Simulation summary

In3Se2S in Cm, biaxially strained by -1% in the (100) plane / LDA / volume 26.8 Å^3/atom
Ru3Ni in Pmmm, at 7.5 GPa / rev-vdW-DF2 / volume 12.8 Å^3/atom
ZnBi2Te4, nanosheet, both in-plane lattice constants changed by +3.6% / LDA / valence band maximum below the vacuum level 5.39 eV
ZrTe2 in P-3m1 / LDA / near-Fermi-level density of states (DOS, window half-width ≈ 0.2 eV) 0.344 states/eV per atom / average electron speed at the Fermi level 5.354 10⁵ m/s
V3Sb2Se3 in P-62m, +2.4% axial strain in the [0001] direction / PBEsol / near-Fermi-level density of states (DOS, window half-width ≈ 0.2 eV) 0.789 states/eV per atom / spin polarisation of the electronic states near the Fermi level 56.15 % / maximum local spin moment 1.211 Bohr magnetons / E_strain 2.278 meV atom⁻¹ / stress along the uniaxial loading direction (positive for tension) 1.530 GPa
SrFeNO2 in P4/mmm / PBEsol / volume 11.0 Å^3/atom
YSc2N3 in P-3m1, +0.5% biaxial strain in the (0001) plane / LDA (VWN) / near-Fermi-level density of states (DOS, window half-width ≈ 0.4 eV) 0.042 states/eV per atom
LaLuAl2O6 in R32, biaxially strained by +2.4% in the (0001) plane / rSCAN / hole effective mass (harmonic mean over directions) 0.946 m_e
ordered In0.6Ga0.2Al0.2Sb in Cm, uniaxial [100] strain of +1.5%, laterally clamped / PBE / average nearest-neighbor distance ⟨d_NN⟩ 2.763 Å / minimum distance from Ga to its nearest neighbors 2.723 Å / longest Ga bond length in the first coordination shell 2.743 Å
Sr2MgWO6 in I4/m, +2% biaxial strain in the (001) plane / PET-OMat-S (machine-learned potential) / lowest optical-branch frequency at the BZ center (negative for an imaginary mode) -63.87 cm^-1
CdIn2S4 (cadmium thioindate) in Fmm2 / PET-OMat-S (machine-learned potential) / volume 26.8 Å^3/atom; vs observed: CdIn2S4 (Fd-3m): volume = 22.48 Å³/atom (diffraction)
B2Al2N3P in Pm / GW (G₀W₀@PBE) / calculated lowest direct bandgap 2.732 eV